Simulation summary

| Compound | Symmetry | System | Theory | Remark | Calculated band gap [eV] | measured |
|---|---|---|---|---|---|---|
| Cu2Al | P4/nmm | - | HSE06 hybrid DFT | - | 0.0 | - |
| GaInO8V2 | C2/m | - | rVV10 | - | 3.1 | - |
| C40 CrSi2 | - | +4.5% [11-20] uniaxial strain | HSE06 hybrid DFT | - | 1.3 | unstrained CrSi2 (C40 hexagonal, P6222): band gap 0.35 eV (indirect) |
| CaMgSn | F-43m | - | HLE17 | - | 1.1 | - |
| AgAsCaSr | F-43m | - | evGW0@r²SCAN | doubtful: the gap is so narrow that the bands may be crossed or inverted | 0.1 | - |
| Al2As3CdGeSb | Cm | - | evGW0@r²SCAN | - | 1.5 | - |
| Lu3O8Y | Cm | - | r2SCAN meta-GGA | - | 4.3 | - |
| L21 AlCo2Fe | - | -0.75% [111] uniaxial strain | DFT-LDA | - | 0.0 | - |
| chalcopyrite As2CdGe | - | - | HISS+SOC | - | 0.7 | band gap 0.53 eV (0 K) |
| MgS2 | Pnnm | - | SCAN0 | - | 4.1 | - |
| epsilon-InSe | P-6m2 | - | HSE06+D3 | - | 1.2 | band gap 1.31 eV (4 K, near-band-edge photoluminescence peak) |
| AgPt7 | Fm-3m | - | MS2 | - | 0.0 | - |